| Crystal | Symmetry | System | Functional | Remark | Result | lab value |
|---|---|---|---|---|---|---|
| Y2InN3 | I4/mmm, no. 139 | - | WC | - | calculated largest E_g near the Fermi energy 0.707 eV; calculated occupied-unoccupied gap 0.707 eV | - |
| GeSi2O6 | C2, no. 5 | Ag atom occupying a Si lattice site (Ag_Si), 1 in every 8 substituted | DFT (PBE) | - | net spin magnetisation per cell 1 μ_B; max. atomic spin moment m_s 0.205 μ_B | - |
| TiNbO4(010) | Cmmm, no. 65 | 13.6 Å thick film | SevenNet-0 (machine-learned potential) | - | E_surf 0.5 J m-2 | - |
| Zn2PBr | P3m1, no. 156 | - | TPSS | doubtful: so small a gap may close between the k-points | calculated energy band gap 0.0 eV | - |
| SnGeSb4Te8 | Cm | sheet, 1 layer | PET-MAD-S 1.6+D3(BJ) (machine-learned potential) | - | formation enthalpy -0.1 eV per atom | - |
| B1 indium nitride(001) | - | 11.6 Å thick film | revPBE | - | calculated energy band gap 0.0 eV | bulk InN (phase not stated): band gap 0.7 eV (approximate, revised value) |
| C49 HfSi2 | Cmcm | (001) surface, 9.1 Å film | BLYP | doubtful: it includes the strain energy of another functional's geometry | E_surf 0.9 J m-2 | - |
| Mg2CrMoO8 | Amm2 | - | DFT (PBEsol) | - | avg. distance from Mo to its 4 NNs 1.768 Å | - |
| lithium tellurite | C2/c, no. 15 | - | MACE-MPA-0+D3(BJ) (machine-learned potential) | - | atomic volume 13 Å³ per atom | Li2TeO3 (C2/m): volume 27.53 Å³/atom (diffraction) |
| PtS | P42/mmc | (101) surface, 18.3 Å film | PBE0@PBE | - | calculated min. direct gap 2.107 eV | bulk PtS (tetragonal, B17, P42/mmc): optical gap 0.8 eV (polycrystal) |
| In2GaAsSb2(11-20) | P3m1, no. 156 | 6.6 Å thick film | hybrid DFT (HSE06) | - | valence band maximum below the vacuum level 5.1 eV | - |
| ordered K0.25Na0.75H | Pm-3m, no. 221 | - | DFT (PBE) | - | bulk modulus K 20 GPa | - |
| hexagonal diamond silicon(10-10) | - | d_slab = 6.6 Å, hydrogen termination | BLYP | - | valence band maximum below the vacuum level 4.6 eV | - |
| Al8Te3Se3S2 | Pm | - | r2SCAN+D3(BJ) | - | directionally averaged hole effective mass (harmonic mean) 0.339 m0 | - |
| ordered W0.5Mo0.5Si2(100) | Cmmm, no. 65 | 4.6 Å thick film | DFT (r2SCAN) | - | WF 4.2 eV | - |
| ordered TiSi0.5Ge1.5(100) | C2, no. 5 | 4.3 Å thick film | DFT (r2SCAN) | doubtful: it includes the strain energy of another functional's geometry | E_surf 1.2 J m-2 | - |